How well do first-principles methods describe U6Mn (I4/mcm)?

### Band gap
| source | value | notes |
|---|---|---|
| r²SCAN | 0.00 eV | calculated |
| measured | 0 eV | a metal, no gap |

### Density
| source | value | notes |
|---|---|---|
| r²SCAN | 17.97 g/cm³ | calculated |
| measured | 17.8 g/cm³ | - |
| measured | 17.4 g/cm³ | theoretical density |